With r2SCAN, we obtain for monoclinic In2MoO5 (P21/c, monoclinic) a net magnetic moment of 0.00 μB/atom. With r2SCAN, we obtain for orthorhombic MnCoNi2Ge2 (Pmma, orthorhombic) a net magnetic moment of 0.00 μB/atom. With r2SCAN+U, we obtain for monoclinic CrSi2O5 (C2/m, monoclinic) a net magnetic moment of 0.00 μB/atom. Calculations on the (10-2) α-LiAlH4 surface with r2SCAN yield a surface energy of 0.22 J/m2. With r2SCAN, we obtain for monoclinic La2YCuO5 (C2/m, monoclinic) a density of 5.41 g/cm³, an energy above competing phases of 168 meV/atom and a cohesive energy of 6.39 eV/atom. With r2SCAN, we obtain for orthorhombic SmCrS3 (Pnma, orthorhombic) (remark: 4f moments left out) a largest atomic moment of 2.70 μB, a magnetisation of 0.00 T and a lead of parallel spins over the best other order of -21 meV per magnetic atom. Measurements on YCu2 (Imma) find a volume of 18.07 Å³/atom (diffraction). With r2SCAN, we obtain for orthorhombic YCu2 (Imma, orthorhombic) a volume of 17.6 Å³/atom. Calculations on trigonal Ge5C2F2 (P-3m1, trigonal) with the learned potential PET-MAD, at its own relaxed structure and not DFT's yield a volume in a learned potential, at its own relaxed structure of 17.40 Å³ per atom, a formation energy in a learned potential, at its own relaxed structures of -0.010 eV per atom and an energy above rivals in a learned potential, at its own relaxed structures of 720 meV per atom.